Simulation summary

PET-OMat-S (machine-learned potential) predicts that substitutional In on the Tl site in ZrTl2F6 (P-3m1) (1 in 6) has a substitutional energy of 0.41 eV.
PET-OMat-S (machine-learned potential) gives Au2Ba(110) (I41/amd) (7.8 Å film) a surface formation energy of 0.38 J m-2.
DFT-LDA gives the (100) surface of Ba2Cu3O5 (Cmmm) (7.9 Å film) a mean density of states in a window of roughly ±0.2 eV centred on EF of 0.803 states/eV per atom.
r²SCAN gives a neutral Mg-on-Y antisite defect in Y3MgN (Pm-3m) (40-atom cell, from the pure elements) an E_form of 1.01 eV.
MACE-MPA-0 (machine-learned potential) predicts that a neutral Sn vacancy in Y4CSn2 (I4/mmm) (35-atom cell, from the pure elements) has an E_form of 3.02 eV.
DFT-LDA predicts that BaPdMnGa (Cm) has a net magnetic moment μ of 0.84 μB/atom.
r²SCAN gives the (0001) surface of BaAu3Bi3 (P63/m) (9.6 Å film) a mean density of states in a window of roughly ±0.2 eV centred on EF of 0.359 states/eV per atom.
PET-OMat-S (machine-learned potential) gives an ultrathin sheet of CrV3Se8 (R-3m) (1 layer) (remark: doubtful: it includes the strain energy of another functional's geometry) a formation energy per atom of -0.63 eV per atom.
PBEsol+DMFT predicts that Ni3PtCo2V2 (I4mm) has a calculated electronic band gap of 0.00 eV.
r²SCAN gives Ta3HfC2As2 (P3m1) a mean density of states in a window of roughly ±0.4 eV centred on EF of 0.253 states/eV per atom.
r²SCAN gives Ni6Fe (R-3) a formation energy per atom of -0.05 eV per atom.
r²SCAN gives RhNb(001) (Pmma) (9.6 Å film) (remark: doubtful) a surface formation energy of 2.28 J m-2.
r²SCAN gives a (100) slab of Pd3W (about 9 Å thick ({0001} on the underlying hexagonal axes)) an electron work function of 5.10 eV.
r²SCAN predicts that CoFeTaTi (F-43m) has a unit-cell edge length a of 6.048 Å, a ρ of 10.32 g cm⁻³, a ⟨dNN⟩ of 2.619 Å and a minimum nearest-neighbour distance of 2.619 Å.
vdW-DF2 predicts that a neutral O vacancy (5-fold site) in ZnCuBa2O4 (P4/mmm) (32-atom cell) has a mean density of states in a window of roughly ±0.4 eV centred on EF of 0.149 states/eV per atom.
r²SCAN+D3(BJ) gives a neutral Se vacancy in TaMo3S6Se2 (P-6m2) (48-atom cell) a mean density of states in a window of roughly ±0.4 eV centred on EF of 0.177 states/eV per atom.
r²SCAN predicts that Fe3S4 (P63/m) has a volume per atom of 17.8 Å^3/atom. As measured, Fe3S4 (R-3m) has a volume of 17.13 Å³/atom (diffraction).
HSE gives HgMg2SeSTe (Cm) a ρ of 4.817 g cm⁻³, a ⟨dNN⟩ of 2.578 Å, a unit-cell edge length a of 7.447 Å, a lattice parameter b of 12.89 Å, a unit-cell parameter c of 10.51 Å and a lattice angle β of the conventional cell of 90.03 degrees.
r²SCAN predicts that Ga2SiS (I-42d) has a formation energy per atom of -0.35 eV per atom.
MVS predicts that Pt2BaAsSb (P21/m) (remark: doubtful) has a mean density of states in a window of roughly ±0.2 eV centred on EF of 0.429 states/eV per atom.
HSE gives Al3RhMg3Si2(10-10) (P-62m) (5.8 Å film) a calculated electronic band gap of 0.00 eV.
r²SCAN predicts that InNi4Sb (Cmcm) has a mean density of states in a window of roughly ±0.4 eV centred on EF of 0.626 states/eV per atom.
MS0 predicts that Sr5Ba10O13Br2 (C2/m) (close pair) has a calculated maximum gap around the Fermi energy of 2.880 eV and a calculated energy gap between occupied and unoccupied states of 0.000 eV.
r²SCAN predicts that a neutral In-on-Ag antisite (site 4 of 7) in Ag13In3 (Amm2) (32-atom cell) has a mean density of states in a window of roughly ±0.4 eV centred on EF of 0.261 states/eV per atom.